First-principles data

CsKMgSe2 (space group P-4m2) was studied in DFT (r2SCAN), where its volume equals 34.2 A^3/atom.
Within DFT-PBE, CoNi2Cu4 (space group Imm2) (+2.25% uniaxial strain along [010]) is found to have a computed energy band gap of 0.00 eV.
Within DFT-PBE, BaGa2Al2 (space group C2/m) is found to have a computed energy band gap of 0.00 eV.
KNbO3 (space group Pm-3m) was studied in PET-OMat-S+D3(BJ) (machine-learned potential), where its volume equals 13.1 A^3/atom. As measured, KNbO3 (P4mm) has a volume of 12.98 Å³/atom (diffraction).
Within DFT-PBE, Co3NiPbSi (space group P3m1) (-0.5% [0001] uniaxial strain) is found to have a computed energy band gap of 0.00 eV.
MoS8V2W (space group P-6m2) ((0001)-plane biaxial strain: -1%) was studied in PBE+D3(BJ), where its volume equals 16.6 A^3/atom.
A sheet of TiSeTe (on the lattice of MoSeTe) was studied in RPBE (remark: doubtful), where its work function Φ equals 4.74 eV.
AlInS3 (space group Cm) (-3% uniaxial deformation along [010], cell otherwise fixed) was studied in revPBE+D3(BJ), where its computed min. direct gap equals 1.599 eV.
Within optB88-vdW, 2H-Se2W is found to have an average electron effective mass of 0.55 mₑ.
Within PET-MAD-S 1.6 (machine-learned potential), ordered Hf0.5Ti0.5N (space group Pmmn) (external pressure of 1.5 GPa) is found to have a volume of 10.4 A^3/atom.
Within DFT-PBE, zinc-blende InN is found to have a volume of 16.1 A^3/atom. As measured, InN (P63mc) has a volume of 15.39 Å³/atom (diffraction).
L12 PtNi3 (space group Pm-3m) was studied in EAM (force field), where its shear modulus (VRH average) equals 70.12 GPa, its Hill-averaged Young's modulus equals 189.4 GPa, its c11 equals 263.0 GPa, its c12 equals 185.1 GPa, its c44 equals 103.9 GPa and its Poisson's ratio νH in the Hill approximation equals 0.350.
Within DFT-PBEsol, AgAlSSe (space group R3m) is found to have a volume of 22.9 A^3/atom.
CdPt3 (space group Pm-3m) was studied in RPBE+SOC (remark: doubtful), where its average vF equals 3.478 10⁵ m/s.
A sheet of ordered W0.5Mo0.5Te2 (under an in-plane biaxial strain of +1%) was studied in Stillinger-Weber (force field), where its energy relative to the unstrained structure equals 2.316 meV/atom and its average in-plane stress (tensile positive) equals 0.998 N/m.
ordered Sn0.0625Ge0.0625Si0.875 (space group P-42m) (+1.5% [001] uniaxial strain) was studied in PET-OMAD-S (machine-learned potential), where its energy relative to the unstrained structure equals 1.433 meV/atom and its longitudinal stress in uniaxial tension (+) or compression (−) equals 1.428 GPa.
Within DFT (r2SCAN), ordered Ga0.5Al0.5Sb (space group P3m1) is found to have a ρ_calc of 4.846 g cm⁻³, a nearest-neighbor distance averaged over all atoms of 2.661 Å, an a-axis length of 4.354 Å, a cell parameter along the c axis of 21.30 Å and an average Sb-site bond length (4 nearest neighbors) of 2.665 Å.
Co2MnPd2 (space group R3m) was studied in DFT-PBEsol, where its D(E) averaged from about 0.2 eV below to about 0.2 eV above EF equals 1.093 states/eV per atom, its spin polarisation near the Fermi level equals -30.20 % and its maximum spin magnetic moment on a single atom equals 3.316 Bohr magnetons.
BaF6Te (space group Fdd2) (+2% [010] uniaxial strain) was studied in DFT (r2SCAN), where its volume equals 16.1 A^3/atom. Measurements on unstrained BaF6Te (Fdd2) find a volume of 16.11 Å³/atom (diffraction).
As4BaCaMg4 (space group P2/m) was studied in DFT-PBEsol, where its volume equals 24.8 A^3/atom.
Within DFT (LDA), KAlZr2O6 (space group Amm2) is found to have a ΔEf of -3.14 eV/atom.
B2CoFe2Mn (space group Cmm2) was studied in DFT-PBEsol, where its volume equals 8.5 A^3/atom.
MgSiO3 (space group C2/m) was studied in DFT-PBEsol, where its volume equals 9.2 A^3/atom. Measurements on MgSiO3 (Pbca) find a volume of 10.42 Å³/atom (diffraction).
ORbTeY (space group Pmm2) ((001)-plane biaxial strain: -2.25%) was studied in PET-OMat-S+D3(BJ) (machine-learned potential) (remark: without LO-TO splitting), where its highest-frequency Γ mode without LO–TO splitting equals 408 cm^-1.